Simulation summary

At the r²SCAN level, the (041) surface of Ba3Cu2ScInO5Te2 [Cmcm] (remark: may be polar) shows a γ_surf of 0.76 J m-2.

According to r²SCAN, Ni2PtAl3 [P-3m1] has an atomic volume of 12.7 Å³/atom.

At the r²SCAN+rVV10 (on a learned potential's structures, which DFT didn't relax again where its forces were small, with any size correction from that potential's own relaxations) level, monoclinic Bi2HgO4 [P2_1/c] (ion: O, by: vacancy, directions: 1) shows an O vacancy migration barrier along the lowest-energy path of 0.07 eV.

According to r²SCAN+U, LuTiO3 perovskite has an atomic volume of 11.3 Å³/atom.

At the r²SCAN level, tetragonal ordered Ga0.8Al0.2N [I-4m2] shows an atomic volume of 11.2 Å³/atom.

According to r²SCAN, averaged at 300 K, over all directions, Ga(OH)2F [C2] has an avg. m_h* of 5.65 m₀.

At the HSE level, CsCuSnS3 [P4/mcc] shows a theoretical min. direct gap of 2.74 eV, a ρ of 3.53 g cm⁻³ and an energy relative to competing phases of 17 meV/atom.

At the r²SCAN+rVV10 level, monoclinic WReON3H2 [Pm] shows an atomic volume of 9.2 Å³/atom.

According to r²SCAN, tetragonal Ni2Sb [P4/nmm] (remark: the magnetic order is undecided) has a highest magnetic moment on any atom of 0.24 Bohr magnetons, a saturation magnetic polarisation J_s of 0.00 T, a magnitude of the spin polarisation of the Fermi-level density of states of 0.00 % and an energy gain of the FM state over the most stable alternative spin configuration of -1 meV per magnetic atom.

At the r²SCAN level, trigonal Cr3TiS6 [P-31c] shows a net spin moment of 0.00 μB per atom.

At the r²SCAN level, cubic BaSrMgMoO6(210) [F-43m] shows a γ_surf of 1.19 J m-2.

According to r²SCAN, trigonal iridium [P-3m1] has an atomic volume of 14.2 Å³/atom. When Ir (Fm-3m) is measured, the volume is 14.15 Å³/atom (diffraction).

According to r²SCAN, tetragonal Sc3Ni5B2 [P4/mbm] has a ΔE_f of -0.51 eV per atom.

At the r²SCAN level, monoclinic LiMg2Al2PTe4 [Cc] shows an atomic volume of 29.1 Å³/atom.

According to r²SCAN, IrO2H [R-3m] has a bulk modulus B_0 of 235 GPa.

According to r²SCAN+rVV10, tetragonal silicon disulfide(310) has a γ_surf of 0.82 J m-2.

At the HSE level, FeNbO4 [I41md] shows a net spin moment of 0.00 μB per atom.

At the HSE06+D3 level, tetragonal ordered In0.5Al0.5P [I-42d] shows a ΔE_f of -0.49 eV per atom.

According to r²SCAN+rVV10, trigonal KNa2In(PO4)2 [P-3] has a net spin moment of 0.00 μB per atom.

At the HSE06 with spin-orbit coupling where it matters, averaged at 300 K, over all directions level, monoclinic MgPH [C2] shows a HSE06 mean hole effective mass m_h* of 0.84 m₀.

According to the study of doping limits (r²SCAN+rVV10, against HSE06's band edges), Y2ZnSe4 [Fd-3m] has a CBM energy minus n-type Fermi-level pinning energy of -1.00 eV, a p-type pinning level E_pin − E_VBM of 0.26 eV and a lower of the two doping limits, each measured into the gap from its band edge of -1.00 eV.

According to r²SCAN+rVV10, hexagonal Co2SbTe [P-6m2] has a ρ of 8.45 g cm⁻³, an energy relative to competing phases of 116 meV/atom, a cohesive energy (E_coh) of 3.82 eV per atom and an electronic DOS g(E_F) of 0.52 per eV per atom.

At the r²SCAN level, orthorhombic SrCu2GeSe4 [Ama2] shows a net spin moment of 0.00 μB per atom.

At the r²SCAN+rVV10 level, IrAsTe [P213] shows a ΔE_f of -0.52 eV per atom.

According to r²SCAN+rVV10, cubic Ac4Si3(100) [I-43d] has a γ_surf of 1.00 J m-2.

At the r²SCAN level, orthorhombic YScGa2 [Cmcm] (elements: metals) shows a ΔE for the lowest-energy site swap of two unlike atoms of 0.79 eV.

At the r²SCAN level, hexagonal Ti3WC4 [P6_3/mmc] shows a shear modulus G of 218 GPa and a Young's modulus (Y) of 525 GPa.

At the HSE level, cubic Hg4SiTe6 [P2_13] shows a theoretical electronic band gap of 0.43 eV.

At the HSE level, orthorhombic copper vanadium selenide [Fmm2] shows a theoretical min. direct gap of 1.69 eV and a theoretical SOC-corrected band gap of 1.37 eV.

According to r²SCAN+rVV10, tetragonal ordered RhIn0.5Al0.5(110) [P4/mmm] has a γ_surf of 1.98 J m-2.

According to r²SCAN, orthorhombic BaLaAlTiO6(101) [Pmmm] (remark: may be polar) has a γ_surf of 2.49 J m-2.

According to r²SCAN, orthorhombic NaTcO3 [Pnma] has a ρ of 5.11 g cm⁻³, an energy relative to competing phases of -5 meV/atom, a cohesive energy (E_coh) of 4.95 eV per atom and an electronic DOS g(E_F) of 0.31 per eV per atom.